Calculated properties

With PBE, we obtain for ScGe$_2$TaO$_6$ (No. 225) (at a pressure of 4.5 GPa) a volume of 12.8 Å³/atom.

With LDA, we obtain for fluorite-type CoSi2 (Fm-3m) a volume of 12.3 Å³/atom. Experiment gives CoSi2 (Fm-3m) a volume of 12.87 Å³/atom (diffraction).

With PET-MAD-S 1.6 (machine-learned potential), we obtain for δ-MoN (P63mc) a volume of 10.1 Å³/atom. Experimentally, it has a volume of 10.01 Å³/atom (diffraction).

With PET-OMat-S (machine-learned potential), we obtain for scandium orthotantalate (No. 119) a volume of 13.5 Å³/atom.

Calculations on Sn2Cd2Se3Te (P4/mmm) with r2SCAN yield a volume of 26.4 Å³/atom.

With r2SCAN, we obtain for cadmium(II) telluride a volume of 35.3 Å³/atom. Experimentally, CdTe (F-43m) has a volume of 34.01 Å³/atom (diffraction).

With MACE-MPA-0 (machine-learned potential), we obtain for Zn$_2$HfSnO$_6$ (No. 146) ((10$\bar{1}$0)-plane biaxial strain: +0.8%) a volume of 12.0 Å³/atom.

Calculations on TlAlPAs (No. 25) with r2SCAN yield a volume of 24.9 Å³/atom.

Calculations on InGaPAs (No. 160) with PBEsol yield a volume of 24.1 Å³/atom.

With r2SCAN+D3(BJ), we obtain for Cd$_2$SSe (No. 115) a volume of 26.7 Å³/atom.

With r2SCAN, we obtain for Sr$_2$PdO$_3$ (No. 71) ((100)-plane biaxial strain: +0.75%) a volume of 15.3 Å³/atom. As measured, unstrained Sr2PdO3 (Immm) has a volume of 15.10 Å³/atom (diffraction).

Calculations on Hf$_4$CN$_3$ (No. 139) (at a pressure of 8 GPa) with PBEsol yield a volume of 11.2 Å³/atom.

With PBE+U, we obtain for double perovskite Y2NiRuO6 a volume of 11.5 Å³/atom.

With r2SCAN, we obtain for NbTi$_2$Si$_2$Ge (No. 10) a volume of 15.6 Å³/atom.

Calculations on stannite Cu$_2$HgGeS$_4$ (No. 121) (+1.5% [110] uniaxial strain) with r2SCAN yield a volume of 20.0 Å³/atom. As measured, unstrained Cu2HgGeS4 (I-42m) has a volume of 19.84 Å³/atom (diffraction).

With PET-MAD-S 1.6 (machine-learned potential), we obtain for Ga$_2$NP (No. 160) (at a pressure of 3 GPa) a volume of 15.2 Å³/atom.

With PET-OMat-S (machine-learned potential), we obtain for Mg$_2$SbCl (No. 156) a volume of 27.9 Å³/atom.

With MACE-MPA-0 (machine-learned potential), we obtain for Ge$_5$Si (No. 189) a volume of 23.0 Å³/atom.

With MEAM (force field), we obtain for Cu3Au-type MnNi$_3$ (+2% [111] uniaxial strain) a volume of 11.4 Å³/atom. Measurements on unstrained MnNi3 (Pm-3m) find a volume of 11.60 Å³/atom (diffraction).

Calculations on NbW$_3$S$_7$Se (No. 156) (+0.8% [11$\bar{2}$0] uniaxial strain) with r2SCAN+D3(BJ) yield a volume of 18.7 Å³/atom.

Calculations on Mg$_6$ZnO$_7$ (No. 166) ((10$\bar{1}$0)-plane biaxial strain: -0.75%) with rigid-ion Morse (force field) yield a volume of 9.4 Å³/atom.

Calculations on Na2TaNbO6 (R3) with r2SCAN yield a volume of 11.9 Å³/atom.

With Stillinger-Weber (force field), we obtain for Cd2HgS3 (P3m1) (-1% biaxial strain in the (0001) plane) a volume of 24.6 Å³/atom.

With PET-OMat-S+D3(BJ) (machine-learned potential), we obtain for Mg$_2$SnZnO$_4$ (No. 107) (at a pressure of 6 GPa) a volume of 11.1 Å³/atom.